delafossite copper tantalum nitride
functional: r²SCAN + spin-orbit coupling
r2SCAN band gap with spin-orbit coupling: 0.68 eV
experiment: band gap 1.5 eV (delafossite, powder, diffuse reflectance)